Calculated properties

compound	space group	case	functional	remark	result	experiment
HgSe	Cmc2_1	-	SOGGA	-	V/N 28.7 Å3/atom	HgSe (F-43m): volume 28.07 Å³/atom (diffraction)
Sr2AuAsO6	C2/m	-	LDA	doubtful: it includes the strain energy of another functional's geometry	formation energy -2.10 eV per atom	-
PbSn2S2Se(110) slab	Cmc2_1	t_film = 5.7 Å	LDA	doubtful: it includes the strain energy of another functional's geometry	E_surf 0.19 J m⁻²	-
Sc2S2BrI	-	neutral Sc vacancy (next to 2 I and 4 S) in a sheet, 36-atom cell	r2SCAN	doubtful	work function φ 6.53 eV	-
Hf4C2SiGe(11-20) slab	P-6m2	t_film = 4.9 Å	HSE03	doubtful: it includes the strain energy of another functional's geometry	E_surf 2.37 J m⁻²	-
Hf2ZrC3	I4/mmm	-	LDA	-	density of electronic states g(E) within roughly 0.2 eV on either side of the Fermi level 0.143 states/eV per atom	-
Nb5Te4	I4/m	bismuth on the niobium site (12-fold site), sublattice concentration 1/15	r2SCAN	-	unit-cell parameter a 10.49 Å; length of lattice vector c 3.944 Å; average distance from the impurity site to the 12 nearest atoms 2.962 Å; ΔV/V (per-atom volumes) 8.845 %	-
TiNb2TaC4	P4/mmm	-	LDA	doubtful: it includes the strain energy of another functional's geometry	formation energy -0.75 eV per atom	-
CaAl2As2	R-3m	neutral arsenic-on-aluminum antisite defect, 65-atom simulation cell	r2SCAN	-	average nearest-neighbor outward relaxation at the defect site 0.108 Å; greatest distance moved by any host atom 0.175 Å	-
Sr2FeO3(001) slab	Immm	t_film = 12.4 Å	HISS	-	maximum atom-resolved spin moment 3.531 Bohr magnetons	-
ZnCdSn2Sb4	I-4	-	r2SCAN	-	formation energy -0.09 eV per atom	-
In3Ga4P6As	Imm2	silicon on the phosphorus site (site 3 of 6), sublattice concentration 1/12	HSE06	doubtful: it includes the strain energy of another functional's geometry	substitution energy E_sub 2.14 eV	-
BaSrSi	F-43m	(110) surface, 8.2 Å film	r2SCAN	doubtful	work function φ 2.68 eV	-
Pt2PdAl	Fmmm	neutral Pt vacancy (12-fold site), 32-atom cell	HSE06	-	density of electronic states g(E) within roughly 0.4 eV on either side of the Fermi level 0.419 states/eV per atom	-
Mn2GeI6	P-31m	-	HSE06	not the ground state	computed E_g 3.25 eV	-
Li4BaAs2(10-11) slab	R-3m	t_film = 11.4 Å	HSE06	-	conduction band minimum below the vacuum level 1.73 eV	-